Simulation summary

formula & symmetry & system & theory & remark & result & observed \\
\hline
NaLi2BrI2 & No. 139 & under an applied pressure of 4 GPa & r2SCAN & without LO-TO splitting & ω_max(Γ) 223 cm-1 & - \\
two-layer pseudowollastonite (CaSiO3) & C2/c & +2.4% uniaxial strain along [001], other dimensions held & r2SCAN+D3(BJ)-ATM & - & calculated minimum direct energy gap 5.390 eV & - \\
Zr2Zn2GaGe & No. 187 & - & HSE06 & - & electronic density of states near the Fermi level (within about 0.2 eV) 0.209 states/eV per atom & - \\
KAgZrF6 & No. 149 & under an applied pressure of 20 GPa & r2SCAN & - & mass per unit volume 5.164 g/cc; avg. NN distance rNN 2.066 Å; shortest Ag–X distance (X in the first shell) 2.315 Å; maximum first-shell bond length around silver 2.315 Å; relative change in volume ΔV/V0 -31.66 % & - \\
YZn2AlSi & Imm2 & - & r2SCAN & - & formation energy from the elements -0.44 eV/atom & - \\
HfTiWN3 & No. 107 & - & SG4 & doubtful & electronic density of states near the Fermi level (within about 0.2 eV) 0.374 states/eV per atom & - \\
Au2SiS3 & No. 9 & - & HSE06 & - & bulk modulus B0 15 GPa & - \\
TiTe2 (titanium ditelluride) & No. 186 & - & v2-sregTM & - & electronic density of states near the Fermi level (within about 0.2 eV) 0.472 states/eV per atom & - \\
Cs4TlBr5 & No. 79 & - & r2SCAN & - & calculated minimum direct energy gap 4.351 eV & - \\
Fe2Co2PtNi & No. 123 & - & LDA & doubtful: it includes the strain energy of another functional's geometry & formation energy from the elements 0.09 eV/atom & - \\
yavapaiite-type SrGeP2O8 & No. 12 & - & r2SCAN+D3(BJ) & - & atomic volume 12.0 Å^3/atom & SrGeP2O8 (C2/c): volume 12.17 Å³/atom (293 K, diffraction) \\
Ba2ZrSnO6 & No. 87 & - & HSE06 & - & calculated minimum direct energy gap 5.978 eV & BaZr0.5Sn0.5O3 (alloy, Pm-3m): band gap 4.2 eV (UV-vis diffuse reflectance at room temperature) \\